Task: estimate the PET-OMAD-S (machine-learned potential) result for HfGeO₄ in P4̄m2, tetragonal (at 20 GPa).
Answer: atomic volume 9.5 Å3/atom
When HfGeO4 (I41/a) at ambient pressure is measured, the volume is 10.34 Å³/atom (diffraction).

Q: What does MACE-MPA-0 (machine-learned potential) give for WO₃ in Cmcm, orthorhombic (+1.5% shear strain between [001] and [100])?
A: The lowest ω_opt(Γ) (< 0 if imaginary) is -47.03 cm^-1.